Calculated properties

compound	symmetry	case	functional	remark	result	expt.
MgGd4Ga12 intermetallic	Im-3m, cubic	-	PBE+U	-	maximum local spin moment 6.930 μ_B	-
strontium ruthenium chromium oxide (Sr2RuCrO6)	I4/m, tetragonal	-	r2SCAN	-	maximum local spin moment 2.740 μ_B	-
hafnium vanadium oxide (HfV3O8)	C2/m, monoclinic	-	LDA+U	-	maximum local spin moment 1.060 μ_B	-
ScCrFeCoO6	R3, rhombohedral	+2.25% shear strain between [1-100] and [0001]	HSE06	-	maximum local spin moment 3.997 μ_B	-
BaSr4Mn5O15	R-3m	-	PBE+U	-	maximum local spin moment 3.330 μ_B	-
β-H2NiO2	-	at 2 GPa	rev-vdW-DF2	-	maximum local spin moment 1.584 μ_B	H2NiO2 (beta, brucite type, P-3m1) at ambient pressure: ordered moment = 2 μB (powder, for Ni, neutron diffraction)
magnesium vanadium iridium carbide (Mg2VIr5C2)	P4/mbm, tetragonal	-	PBE	-	maximum local spin moment 0.110 μ_B	-
cadmium cobalt oxide (CdCo3O4)	P3m1, trigonal	-	PBE	not the ground state	maximum local spin moment 2.365 μ_B	-
Cs2CaV4O12	P4/mmm	-	PBE+U	-	maximum local spin moment 0.000 μ_B	-
Be4EuZn4Al4 intermetallic	C2/m, monoclinic	-	PBE+U	-	maximum local spin moment 6.690 μ_B	-
calcium nickel boride (Ca2Ni21B6)	Fm-3m, cubic	-	PBE	-	maximum local spin moment 0.000 μ_B	-
manganese zinc sulfide (MnZnS2)	Cm, monoclinic	+2% biaxial strain in the (010) plane, other dimensions held	PBEsol	-	maximum local spin moment 4.057 μ_B; total energy per atom referenced to zero strain 7.151 meV/atom; ⟨σ∥⟩ (tension positive) 2.971 GPa	-